Calculated properties

formula; space group; system; lab value; functional; remark; result
CoIn4; R-3m; Cd substituting for In (12-fold site), 1 in 28; -; HSE06; -; density of states within about 0.4 eV of the Fermi level 0.336 states/eV per atom
trigonal Sr₃Cu₂Fe₂As₄; P3̄m1; neutral missing strontium atom (V_Sr) (next to 6 As, 3 Cu and 3 Fe), 33-atom cell; -; HSE06; -; "density of states within about 0.4 eV of the Fermi level 0.177 states/eV per atom; spin polarisation near the Fermi level 32.56 %; net spin moment of the cell 22.88 μB; largest spin moment on one atom 3.529 μB"
trigonal Pd₆Ge₂As; P31m; substitutional aluminum impurity at the germanium site (Al_Ge), 1 in 12; -; r2SCAN+rVV10; doubtful; density of states within about 0.4 eV of the Fermi level 0.238 states/eV per atom
monoclinic PtAg₂; P2/m; -; -; MS-B86bl; -; density of states within about 0.4 eV of the Fermi level 0.415 states/eV per atom
rhombohedral Mo₃Si₄C₇; R3m; substitutional antimony impurity at the silicon site (Sb_Si) (site 2 of 4), 8.33% Sb; -; r2SCAN; -; density of states within about 0.4 eV of the Fermi level 0.339 states/eV per atom
tetragonal Ir₃Pt; I4/mmm; -; -; optB86b-vdW; -; density of states within about 0.4 eV of the Fermi level 1.133 states/eV per atom
tetragonal Y₂Ni₄SnGe₃; P4̄m2; neutral germanium self-interstitial (Geᵢ), 30-atom cell; -; r2SCAN-L; -; density of states within about 0.4 eV of the Fermi level 0.529 states/eV per atom
Mg2ScPd2; P-3m1; Zn substituting for Mg, 1 in 12; -; LDA; -; density of states within about 0.4 eV of the Fermi level 0.545 states/eV per atom
orthorhombic TiNbZnSn; Pmmm; -; -; HSE12s; -; density of states within about 0.4 eV of the Fermi level 0.389 states/eV per atom
tetragonal Hf₃Rh₂Co; P4/mmm; -; -; rev-vdW-DF2; doubtful: a missing or small moment may come from starting with too little spin, or none; density of states within about 0.4 eV of the Fermi level 0.933 states/eV per atom
orthorhombic W₂C; -; substitutional phosphorus impurity at the carbon site (P_C), 1 in 8; -; LDA; -; density of states within about 0.4 eV of the Fermi level 0.517 states/eV per atom
triclinic Sn₂Si₄C₃Ge₃; P1; -; -; LDA; -; density of states within about 0.4 eV of the Fermi level 0.184 states/eV per atom
rhombohedral SrNi₄O₈; R3̄m; substitutional sulfur impurity at the oxygen site (S_O) (site 2 of 2), 1 in 16; -; r2SCAN; doubtful: the cells may differ in a second way, such as a distortion that only some of them made, so their differences needn't come from the stated change; "density of states within about 0.4 eV of the Fermi level 0.417 states/eV per atom; spin polarisation near the Fermi level 67.76 %; net spin moment of the cell 3.996 μB; largest spin moment on one atom 1.417 μB"
tetragonal HfZr₂Zn₃; P4/mmm; -; -; LDA; -; density of states within about 0.4 eV of the Fermi level 0.512 states/eV per atom
hexagonal Au₂InSn₃; P6̄m2; substitutional mercury impurity at the gold site (Hg_Au) (next to 1 Au, 1 In and 6 Sn), 1 in 12; -; AM05; -; density of states within about 0.4 eV of the Fermi level 0.441 states/eV per atom
CoPd3; P63/mmc; -; CoPd3 (alloy, Fm-3m): ordered moment = 2 μB (for Co, neutron diffuse scattering); r2SCAN-L; -; "density of states within about 0.4 eV of the Fermi level 1.197 states/eV per atom; spin polarisation near the Fermi level -61.02 %; largest spin moment on one atom 2.133 μB"
rhombohedral Al₄Zr₂C₅; R3̄m; substitutional indium impurity at the aluminum site (In_Al) (site 2 of 2), 25% In; -; r2SCAN; -; density of states within about 0.4 eV of the Fermi level 0.129 states/eV per atom
trigonal Sc₃Ir₂Co; P3̄m1; -; -; SOGGA; -; "density of states within about 0.4 eV of the Fermi level 0.391 states/eV per atom; largest spin moment on one atom 0.000 μB"
tetragonal ZrNi₂Si₂; I4/mmm; -; -; HSE06; -; density of states within about 0.4 eV of the Fermi level 0.387 states/eV per atom
Ba3Au4; R-3; -; -; PBEsol; -; density of states within about 0.4 eV of the Fermi level 0.537 states/eV per atom
cubic Laves phase ScNi₂; -; substitutional niobium impurity at the scandium site (Nb_Sc), 1 in 8; -; LAK; -; density of states within about 0.4 eV of the Fermi level 0.798 states/eV per atom
orthorhombic Ti₃Nb₃Al₁₀; Cmmm; neutral missing titanium atom (V_Ti) (next to 8 Al and 4 Ti), 32-atom cell; -; LDA; -; density of states within about 0.4 eV of the Fermi level 0.588 states/eV per atom
rhombohedral La₈Ir₃Te₄Se; R3̄m; -; -; r2SCAN; -; density of states within about 0.4 eV of the Fermi level 0.697 states/eV per atom
tetragonal SrAl₁₂; I4/mmm; neutral missing aluminum atom (V_Al) (site 3 of 3), 52-atom cell; -; HSE06; -; density of states within about 0.4 eV of the Fermi level 0.362 states/eV per atom